First-principles data

| Crystal | Symmetry | Case | Functional | Remark | Result | expt. |
|---|---|---|---|---|---|---|
| CoNiCu | Cm | -1% uniaxial strain parallel to [010] | PBEsol | - | cell length a 9.148 Å; b-axis lattice constant 2.435 Å; c lattice constant 5.955 Å; ρ_calc 9.400 g/cm3; mean NN distance 2.416 Å; minimum first-shell distance around Co 2.390 Å | - |
| Sn3GeO8 | Pmm2 | - | PBE | - | calculated band gap 0.5 eV | - |
| ordered Cd0.25Zn0.75S0.75Se0.25 | R3m | +3% isotropic strain within the (0001) plane | PBEsol | doubtful | static k value 10 | - |
| hexagonal CdS | - | uniaxial [11-20] strain of +2%, laterally clamped | PET-MAD-S 1.6 (machine-learned potential) | - | energy relative to the unstrained structure 2.559 meV per atom; σ_uniaxial (tensile > 0) 1.638 GPa | - |
| AlN | - | under 9 GPa | GW (G0W0@PBEsol) | - | calculated band gap 6.0 eV | AlN (hexagonal, P63mc) at ambient pressure: band gap 6.0 eV |
| ordered Al1.5Ga0.5O3 | R3 | under 4 GPa | HSEsol | - | calculated smallest valence-to-conduction band gap at the same k-point 6.911 eV | Al1.5Ga0.5O3 (alloy, R-3c): band gap 7.88 eV (film, XPS energy-loss onset) |
| ordered ZrS0.5Se1.5 | - | 2D sheet | rev-vdW-DF2 | - | calculated band gap 0.7 eV | - |
| cubic Na3PS4 | - | +1.5% uniaxial strain parallel to [111] | PET-MAD-S 1.6+D3(BJ) (machine-learned potential) | - | volume per atom 20 A^3/atom | unstrained Na3PS4 (P-421c): volume 21.44 Å³/atom (300 K, diffraction) |
| ordered InP0.5Sb0.5 | P-4m2 | - | PBEsol | doubtful | Hill shear modulus 21.68 GPa; polycrystalline Young's modulus (Hill) 57.11 GPa; elastic constant C11 80.49 GPa; elastic constant C12 35.03 GPa; elastic constant C13 40.75 GPa; elastic constant C33 74.67 GPa | - |
| zincblende CdSe | - | - | Stillinger-Weber (force field) | - | volume per atom 28 A^3/atom | CdSe (P63mc): volume 28.05 Å³/atom (diffraction) |
| MoCr2CoB3 | Cmcm | - | PBE | - | formation energy from the elements -0.4 eV per atom | - |
| Fe4Co3Pt | P4/mmm | -1% isotropic strain within the (100) plane | EAM (force field) | - | volume per atom 11 A^3/atom | - |
| MoS2 | - | sheet, +1% uniaxial strain in its plane, at right angles to a shortest lattice vector | PBE | without LO-TO splitting | highest-frequency Γ mode without LO–TO splitting 457 cm-1 | - |
| Ta3SbO10 | P4mm | - | r2SCAN+rVV10 | doubtful: it includes the strain energy of another functional's geometry | formation energy from the elements -2.5 eV per atom | - |
| ordered Zr0.5Ti0.5NbN2 | R3m | -1% isotropic strain within the (0001) plane | PBEsol | - | electronic DOS in a window of about ±0.2 eV centered on the Fermi energy 0.401 states/eV per atom; ⟨σ∥⟩ (tension positive) -4.907 GPa | - |
| MoSSe | - | 2D sheet, biaxial in-plane strain ε = +3% | r2SCAN | - | mean NN distance 2.467 Å; vertical distance between the top and bottom atoms 3.273 Å; minimum first-shell distance around Se 2.550 Å; maximum first-shell Se–neighbour separation r_max 2.562 Å | - |
| ordered PbSe0.5Te0.5 | C2/m | - | rev-vdW-DF2 | - | formation energy from the elements -0.4 eV per atom | - |
| InGa5As6 | P3m1 | - | MACE-MPA-0+D3(BJ) (machine-learned potential) | without LO-TO splitting | highest-frequency Γ mode without LO–TO splitting 259 cm-1 | - |
| MnB2 | P6/mmm | ε_biax = -3.6% in the (11-20) plane, all other strains zero | MACE-MPA-0 (machine-learned potential) | not the ground state | energy relative to the unstrained structure 37.61 meV per atom; ⟨σ∥⟩ (tension positive) -25.63 GPa | - |
| TiMoC2 | P4/mmm | same cell size and shape as TiZrC2 | PBEsol | - | compression modulus 169 GPa | - |
| Zn4HfSnO8 | P2/m | - | SevenNet-l3i5 (machine-learned potential) | without LO-TO splitting | highest-frequency Γ mode without LO–TO splitting 665 cm-1 | - |
| ordered Ge0.5Si0.5O2 | P21 | +0.75% isotropic strain within the (001) plane | PBE | - | maximum first-shell Ge–neighbour separation r_max 1.768 Å; ε⊥ (normal to the (001) plane) -0.103 % | - |
| ordered CuGaS0.5Se1.5 | C2 | - | PET-OMAD-S (machine-learned potential) | - | formation energy from the elements -0.5 eV per atom | - |
| BeZnS2 | P3m1 | +1.5% isotropic strain within the (0001) plane | MACE-MPA-0 (machine-learned potential) | - | volume per atom 18 A^3/atom | - |